DFT results

crystal, symmetry, case, method, remark, result, experiment
VCoSi, #38, (001) plane strained biaxially by +3%, PET-MAD-S 1.6 (machine-learned potential), -, volume per atom 12.0 Å^3/atom, "unstrained VCoSi (Pnma): volume = 12.23 Å³/atom (293 K, diffraction)"
ZrSi5N8, #82, (001) plane strained biaxially by +1.5%, HSE06@PBE, "doubtful: the step to a band edge, which was taken from another method's bands, may not hold here", calculated Eg^dir 4.731 eV, -
wurtzite gallium arsenide, -, -, GFN1-xTB (tight binding), -, K0 56 GPa, "GaAs (F-43m): bulk modulus = 75.5 GPa (300 K, adiabatic)"
fct PtFe, -, -, PBE, -, volume per atom 14.1 Å^3/atom, volume = 13.70 Å³/atom (diffraction)
TaWAs2Cl2, #187, P = 4 GPa, PBE+D3(BJ), -, lattice constant a 2.986 Å; lattice parameter c 13.47 Å; density 9.353 g/cc; mean distance to the closest neighbouring atom 2.608 Å; shortest center-to-vertex distance in the W coordination polyhedron 2.517 Å; maximum distance from W to its first-shell neighbors 2.517 Å, -
TiV2Ni3, #147, -, PBE, -, E_f -0.20 eV per atom, -
Ga3AlO6, #155, "R32 chemical order, 38% hetero-pairs", HSE06@PBE, -, calculated band gap 5.09 eV, "Al0.5Ga1.5O3 (alloy, monoclinic beta, C2/m): band gap = 5.15 eV (film, XPS energy loss onset)"
HfSSe, #156, -, r2SCAN, doubtful: it includes the strain energy of another functional's geometry, E_f -1.68 eV per atom, -
BaNbMnBi2, #119, -, PBE, -, net magnetization 0.41 μB/atom, -
In2ScAlO4, #164, -, r2SCAN, -, K0 140 GPa, -
CsLuTi2O6, #38, P = 4.5 GPa, r2SCAN, -, maximum distance from Cs to its first-shell neighbors 3.045 Å; relative change in volume ΔV/V0 -4.168 %, -
Ge3SiO8, #12, uniaxial strain ∥ [001]: +2%, PBE, -, calculated band gap 1.86 eV, -